First-principles data

Within DFT (r2SCAN), the (010) surface plane of cadmium antimonide (CdSb) (Pbca, No. 61) (8.2 Å film) is found to have an ionization potential of 4.63 eV.
The (10$\bar{1}$0) surface plane of lead sulfide (PbS) (P6$_3$mc, No. 186) (14.2 Å film) was studied in DFT (PBE), where its ionization potential equals 4.84 eV. Experimentally, PbS (Fm-3m) has an ionisation energy of 5 eV (photoemission threshold).
A sheet of epsilon-InSe (P-6m2) (1 layer) was studied in PBE+D3(BJ), where its ionization potential equals 6.00 eV.
rock-salt rubidium fluoride(001) surface (14.4 Å film) was studied in SCAN, where its ionization potential equals 6.07 eV.
Within vdW-DF-C09, a 2D sheet of molybdenum trioxide-II (1 layer) is found to have an ionization potential of 8.20 eV. Measurements on MoO3 (Pnma) find an ionisation energy of 9.5 eV.
Within HSE06@PBE, Al$_6$SbAs$_5$(10$\bar{1}$0) surface (P31m, No. 157) (12.2 Å film) is found to have an ionization potential of 5.60 eV.
Within RPBE, a 2D sheet of Si$_2$AsP (remark: doubtful) is found to have an ionization potential of 5.56 eV.
The (11$\bar{2}$0) surface plane of magnesium mercury zinc telluride (Mg$_2$HgZnTe$_4$) (R3m, No. 160) (4.6 Å film) was studied in RPBE, where its ionization potential equals 5.50 eV.
Within rev-vdW-DF2, a 2D sheet of cobalt chloride (CoCl$_2$) (P$\bar{3}$m1, No. 164) (2 layers) is found to have an ionization potential of 6.39 eV.
3R-LaCuO$_2$(11$\bar{2}$0) surface (5.7 Å film) was studied in DFT (PBE), where its ionization potential equals 3.23 eV.
Within MS2, a 2D sheet of PtPdSe$_2$S$_2$ (remark: doubtful) is found to have an ionization potential of 5.87 eV.
The (001) surface plane of germanium dioxide (GeO$_2$) (C2/m, No. 12) (19.2 Å film) was studied in DFT (PBE), where its ionization potential equals 7.38 eV.
A 2D sheet of beta-gallium selenide (1 layer) was studied in HSE06@PBE, where its ionization potential equals 6.25 eV. As measured, GaSe (P-6m2) has an ionisation energy of 5.4 eV (ultraviolet photoemission in ultrahigh vacuum).
Within DFT (PBEsol), InGa$_4$P$_3$As$_2$(010) surface (Cm, No. 8) (7.9 Å film) is found to have an ionization potential of 5.14 eV.
A (10$\bar{1}$0) slab of gallium nitride (GaN) (about 8 Å thick) was studied in HSE06@PBE, where its ionization potential equals 6.53 eV.
Within PBE+D3(BJ), a 2D sheet of indium monotelluride (InTe) (P6$_3$/mmc, No. 194) (3 layers) is found to have an ionization potential of 4.89 eV.